- NiFe7N2 (P4/mmm, #123): SevenNet-l3i5 (machine-learned potential) energy of formation -0.1 eV per atom
- 4H-SiC (P6_3mc, #186), biaxially strained by +1.5% in the (0001) plane: GGA-PBE (remark: without LO-TO splitting) top optical phonon 881 cm⁻¹ [measured: unstrained SiC (3-layer polytype, F-43m): highest zone-centre phonon 795 cm⁻¹ (Raman)]
- W5Co3Pt2 (P4/mmm, #123), shear strain of +4.5% between the [001] and [100] directions: rSCAN density of states within about 0.2 eV of the Fermi level 0.611 states/eV per atom
- β-GaS (P6_3/mmc, #194): GW (G0W0@PBE) calculated band gap 2.3 eV [measured: band gap 2.5 eV]
- NbRe3 (P4/mmm, #123): GGA-PBEsol density 17.75 g/cm³, mean distance to the nearest neighbour 2.705 Å, lattice constant a 4.424 Å, lattice constant c 3.114 Å, mean distance from the Re site to its 8 nearest neighbours 2.705 Å
- In4Se3S (P3m1), +1.2% biaxial strain in the (0001) plane: PBE+D3(BJ) volume 29 Å³ per atom
- kyawthuite (BiSbO4) (C2/c, #15): HSE06@PBE calculated smallest direct gap 4.370 eV
- SrBaHf2O6 (Fm-3m, #225): MACE-MPA-0 (machine-learned potential) (remark: without LO-TO splitting) top optical phonon 794 cm⁻¹
- MgHg5O6 (Cm, #8): GGA-PBE mean distance from the Hg site to its 4 nearest neighbours 2.295 Å
- Eu4MgSi2N6 (Fddd): PBE+U net moment 2.2 μB per atom
- Fe2Co3Pt3 (P4mm, #99): PET-OMat-S (machine-learned potential) elastic constant C44 121.7 GPa, Poisson's ratio (Hill average) 0.243, longitudinal speed of sound in a polycrystal 4.328 km/s, transverse speed of sound in a polycrystal 2.520 km/s, elastic Debye temperature 353.9 K
- IrCoAl2 (P4/mmm, #123): GGA-PBEsol energy of formation -0.8 eV per atom